DFT results

DFT (r2SCAN) gives CrP4 in C2/m a maximum spin moment within an atomic sphere of 2.07 μB.

r2SCAN+U predicts that GdMoO4 in I41/amd has a maximum spin moment within an atomic sphere of 6.87 μB.

DFT (r2SCAN) gives MnRuIrSi in F-43m a maximum spin moment within an atomic sphere of 3.62 μB.

DFT (r2SCAN) predicts that Y4MnGe8 in Pmm2 has a maximum spin moment within an atomic sphere of 3.28 μB.

DFT (r2SCAN) gives Fe3GaGe2 in P6/mmm a maximum spin moment within an atomic sphere of 2.24 μB.

r2SCAN+rVV10 predicts that Na3Y3PaSe8 in R-3m has a maximum spin moment within an atomic sphere of 0.96 μB.

DFT (r2SCAN) predicts that VCrPt2 in Cmmm has a maximum spin moment within an atomic sphere of 2.94 μB.

r2SCAN+rVV10 predicts that NaPdNpSe3 in P21/m has a maximum spin moment within an atomic sphere of 3.14 μB.

DFT (r2SCAN) predicts that CoAu5Zn6 in C2/m has a maximum spin moment within an atomic sphere of 1.77 μB.

DFT (r2SCAN) gives Nb2CoAl3 in P63/mmc a maximum spin moment within an atomic sphere of 1.01 μB, a mean spin splitting ⟨ΔEs⟩ of the filled bands (topmost 1 eV) of 0.035 eV, an average spin splitting in the lowest 1 eV of unoccupied states of 0.045 eV, a maximum current spin polarization of 0.0 % and an energy difference E_non-AM − EAM between the most stable non-altermagnetic and altermagnetic orders of 2.4 meV per magnetic atom.

r2SCAN+U predicts that YCrO3 in Pnma has a maximum spin moment within an atomic sphere of 2.38 μB, a mean spin splitting ⟨ΔEs⟩ of the filled bands (topmost 1 eV) of 0.020 eV, an average spin splitting in the lowest 1 eV of unoccupied states of 0.014 eV and an energy difference E_non-AM − EAM between the most stable non-altermagnetic and altermagnetic orders of 3.0 meV per magnetic atom. When it is measured, the ordered moment is 2.45 μB (for Cr, at 12 K, by neutron diffraction, on a powder).

DFT (r2SCAN) gives Fe5Al3B2 in P4/mbm a maximum spin moment within an atomic sphere of 1.86 μB and an energy difference E_non-AM − EAM between the most stable non-altermagnetic and altermagnetic orders of -94 meV per magnetic atom.

DFT (r2SCAN) predicts that V12PtSn3 in Pmmm has a maximum spin moment within an atomic sphere of 1.32 μB and an energy difference E_non-AM − EAM between the most stable non-altermagnetic and altermagnetic orders of -14 meV per magnetic atom.

DFT (r2SCAN) gives Mg6MnGa2 in Cm a maximum spin moment within an atomic sphere of 3.89 μB.

r2SCAN+U predicts that CaV3O7 in Pnma has a maximum spin moment within an atomic sphere of 0.71 μB, a mean spin splitting ⟨ΔEs⟩ of the filled bands (topmost 1 eV) of 0.001 eV and an average spin splitting in the lowest 1 eV of unoccupied states of 0.003 eV.

DFT (r2SCAN) predicts that Sr3IO7 in Cm has a maximum spin moment within an atomic sphere of 0.82 μB.